| crystal | symmetry | system | theory | remark | volume per atom [Å3/atom] | experiment |
|---|---|---|---|---|---|---|
| trigonal Te | P3121 | -0.75% biaxial strain in the (10-10) plane | GGA-PBEsol | - | 32.9 | unstrained Te (P3221): volume 33.77 Å³/atom (diffraction) |
| Cs2Cu3ZrF12 | R-3m | - | PET-OMat-S (machine-learned potential) | - | 17.7 | volume 16.79 Å³/atom (292 K, diffraction) |
| LiLa2ZnGa2 | P-6m2 | - | MACE-MPA-0 (machine-learned potential) | doubtful: it relaxed to a cell whose proportions differ from the given one's by over 8% | 23.4 | - |
| BaLaCuBO5 | P4bm | - | r²SCAN | - | 13.0 | volume 12.96 Å³/atom (diffraction) |
| arsenic pentafluoride (AsF5) | I4/m | under biaxial strain of -1.6% in the (001) plane | SevenNet-0+D3(BJ) (machine-learned potential) | - | 13.5 | unstrained AsF5 (P63/mmc): volume 15.42 Å³/atom (diffraction) |
| SnZnO2 | P4/mmm | - | MACE-MPA-0 (machine-learned potential) | - | 13.8 | - |
| In2GaAlO6 | Cm | - | GGA-PBE | - | 12.2 | - |
| HfGeSiO6 | P2 | - | GGA-PBEsol | - | 18.1 | - |
| AuCuSc2O4 | P-6m2 | under an applied pressure of 9 GPa | GGA-PBEsol | - | 12.4 | - |
| monoclinic Nb6C5 | C2/m | -2.4% biaxial strain in the (001) plane | GGA-PBEsol | - | 11.5 | unstrained Nb6C5 (C2/m): volume 12.00 Å³/atom (diffraction) |
| NaLiNb2O6 | R3 | at 6 GPa | MACE-MPA-0 (machine-learned potential) | - | 11.3 | - |
| PdNiIn | P4/nmm | - | SevenNet-0 (machine-learned potential) | - | 16.2 | - |
| Heusler MgNi2In | - | under biaxial strain of -1.5% in the (001) plane | GGA-PBE | - | 14.7 | - |
| LuAgNF | R3m | - | PBE+D3(BJ) | - | 14.9 | - |
| CsPbBr2I | P4/mmm | under biaxial strain of +0.8% in the (100) plane | PET-OMat-S (machine-learned potential) | - | 46.9 | - |
| TaCo3 | R-3m | - | PET-OMAD-S (machine-learned potential) | - | 11.5 | volume 12.21 Å³/atom (diffraction) |